First-principles data

We ran PET-MAD-S 1.6 (machine-learned potential) on a 2D form of TaNbSn4Se12 and found that its ΔHf is -0.54 eV/atom.
When Ge4TeS3 (No. 221) is calculated with DFT-PBEsol, the mean atomic volume is 20.9 Å³/atom.
We ran DFT-r2SCAN on the (11-20) surface of KYS2 (R-3m) (4.1 Å film) and found that its surface energy per unit area is 0.59 J/m^2.
When chalcopyrite copper aluminum ditelluride(110) (8.5 Å thin film) is calculated with DFT-HSE06, the E_vac − E_VBM is 5.61 eV.
When WMoGeSi3(010) (No. 38) (6.8 Å thin film) is calculated with WC (remark: doubtful: it includes the strain energy of another functional's geometry), the surface energy per unit area is 2.30 J/m^2.
When WMo2(10-10) (No. 164) (7.7 Å thin film) is calculated with DFT-PBEsol, the mean nearest-neighbor separation is 2.574 Å, the film thickness measured between the outermost atomic centers is 6.082 Å and the shortest interatomic distance is 2.536 Å.
We ran DFT-PBE on the (010) surface of Ta2O5 (Pmmn) (6.5 Å film) and found that its E_vac − E_VBM is 5.57 eV.
When GaAl2Sb2As (No. 44) is calculated with DFT-r2SCAN, the ΔHf is -0.32 eV/atom.
When boron substituting for carbon (B(C)) (site 2 of 2) in Pb3C2Ge (No. 156) (with 25% boron) is calculated with DFT-PBE, the a-axis length is 3.970 Å, the lattice constant c is 10.43 Å, the average nearest-neighbor distance at the 4-coordinate dopant site is 2.378 Å and the relative variation of the volume per atom is 0.283 %.
We ran PET-OMAD-S (machine-learned potential) on MgHfN2(110) (No. 122) (8.6 Å thin film) and found that its surface energy per unit area is 1.82 J/m^2.
When Si3C2Ge(100) (No. 119) (9.8 Å thin film) is calculated with DFT-PBE, the surface energy per unit area is 0.96 J/m^2.
We ran optB86b-vdW on IrNi2Cu (No. 47) (remark: doubtful: it includes the strain energy of another functional's geometry) and found that its ΔHf is 0.05 eV/atom.
When Si5C (P3m1) is calculated with DFT-PBEsol, the electronic density of states near the Fermi level (within about 0.2 eV) is 0.108 states/eV per atom.
We ran DFT-PBEsol on antimony substituting for cadmium (Sb(Cd)) (site 4 of 5) in Cd5STe4 (No. 8) (1 out of 15) (remark: doubtful: the moment doesn't fit the electron count, so bands are partly filled on this k-mesh) and found that its total spin magnetic moment of the cell is 0.778 μ_B and its maximum spin magnetic moment on a single atom is 0.162 μ_B.
We ran DFT-PBEsol on Ga2CO(11-20) (No. 156) (8.3 Å thin film) (remark: doubtful) and found that its workfunction is 5.07 eV.
We ran PET-OMAD-S (machine-learned potential) on SnPb2CGe2 (C2) and found that its Sn3CGe2–Pb3CGe2 mixing energy (I-4m2 endmembers as reference) is -6.378 meV atom⁻¹.
When CoPtNi2Si4(001) (No. 11) (7.7 Å thin film) is calculated with DFT-PBE, the workfunction is 5.17 eV.
We ran DFT-PBE on TaW (No. 65) and found that its ΔHf is -0.05 eV/atom.
We ran DFT-r2SCAN on GaAlNAs(11-20) (No. 156) (3.6 Å thin film) and found that its calculated Eg is 2.62 eV.
We ran PET-OMAD-S (machine-learned potential) on SnGeSSe (No. 160) and found that its C44 is 37.27 GPa, its isotropic Poisson ratio (VRH) is 0.266, its vL (polycrystal) is 3.799 km/s, its transverse wave speed cT in a polycrystalline solid is 2.143 km/s and its θD^el is 250.3 K.
We ran DFT-PBEsol on ringwoodite (magnesium orthosilicate) and found that its ΔHf is -2.80 eV/atom. Measurements on Mg2SiO4 (Fd-3m) find a formation enthalpy of -2130 kJ/mol (298.15 K).
When the (001) surface of MgCuAl2 (Cmcm) (10.6 Å film) is calculated with DFT (LDA), the workfunction is 4.36 eV.
When thallium monoselenide (No. 140) is calculated with PET-OMAD-S (machine-learned potential), the mean atomic volume is 27.5 Å³/atom. When it is measured, the volume is 28.02 Å³/atom (diffraction).
We ran DFT-PBEsol on InCu3O2 (R-3m) and found that its mean atomic volume is 15.2 Å³/atom.